Simulation summary

Within DFT-r2SCAN, As1 Hf1 Rh1 [P6̄2m] is found to have a mean atomic volume of 16.3 Å3/atom.
rhombohedral Zn₂GeO₄ was studied in DFT-PBEsol, where its mean atomic volume equals 13.3 Å3/atom. In the lab, it shows a volume of 13.41 Å³/atom (diffraction).
Ga1 Se4 W1 [C2/m] was studied in PET-OMat-S+D3(BJ) (machine-learned potential), where its mean atomic volume equals 21.2 Å3/atom.
ordered Rb₂Al₁.₅In₀.₅Ga [Imm2] was studied in DFT-r2SCAN, where its mean atomic volume equals 32.0 Å3/atom.
Ge4 Hf1 Nb3 Pt4 [Pm] was studied in MACE-MPA-0 (machine-learned potential), where its mean atomic volume equals 16.2 Å3/atom.
Ca4 Ge1 Te5 [I4] was studied in TPSS, where its mean atomic volume equals 31.6 Å3/atom.
Within DFT-r2SCAN, Nb1 O8 Ti1 W2 [Cmm2] is found to have a mean atomic volume of 11.1 Å3/atom.
Bi1 Se3 Sn1 [P2₁/m] was studied in DFT-PBEsol, where its mean atomic volume equals 28.2 Å3/atom.